Simulation summary

La3IrSi2 (Pnma) by DFT (r2SCAN) -> volume 26 Å³ per atom
YCo2Si2 (I4/mmm) by r2SCAN+rVV10 -> density 6.09 g/cm³, energy above competing phases -95 meV/atom, cohesive energy 5.57 eV/atom, states at Fermi level 0.42 per eV per atom
Ca5ZnO6 (C2/m) by DFT (r2SCAN) -> density 3.83 g/cm³, energy above competing phases 58 meV/atom, cohesive energy 5.31 eV/atom
HfTaSe4 (P3m1) by DFT (r2SCAN) (remark: the magnetic order is undecided) -> net moment 0.1 μB per atom
hexagonal Li2O2 (P63/mmc) by hybrid DFT (HSE06) -> calculated least direct gap 4.44 eV [experiment: optical gap = 3.0 eV (powder, 295 K, UV/Vis diffuse reflectance)]
BaBi2O6 (P-31m) by phonons at Γ and the response to a field (r2SCAN+rVV10) -> static permittivity, as AMSET was given it 11.3, polar phonon's effective energy 40 meV
Cd2Zn2Te3Se (C2) by r2SCANh -> volume 30 Å³ per atom
NiTeO4 (P2_1/c) by r2SCAN+U -> net moment 0.0 μB per atom
Ca2Pt6Si (C2/m) by DFT (r2SCAN) -> calculated band gap 0.0 eV
TiMo2C2 (C2/c) by DFT (r2SCAN) -> spin polarisation of the current, negative for the minority spin 0.00 %, lowest plasma frequency of any direction 3.34 eV, highest plasma frequency of any direction 4.23 eV, resistivity times mean free path 14.2 10⁻¹⁶ Ω m², resistivity times mean free path, along the best axis 12.1 10⁻¹⁶ Ω m², resistivity times mean free path, along the worst axis 16.2 10⁻¹⁶ Ω m²
KBaBAs2O8 (Cc), wavelength: 1064 by at 1064 nm, r2SCAN carried to HSE06's gap by Miller's rule -> largest phase-matched effective d at 1064 nm 0.00 pm/V, phase-matched d²/n³ at 1064 nm 0.00 pm²/V², powder's d at 1064 nm 0.89 pm/V, largest d for like polarisations at 1064 nm 1.475 pm/V
Li5Fe3As2O10 (P1) by r2SCAN+U, with HSE06's ε∞ -> static permittivity 16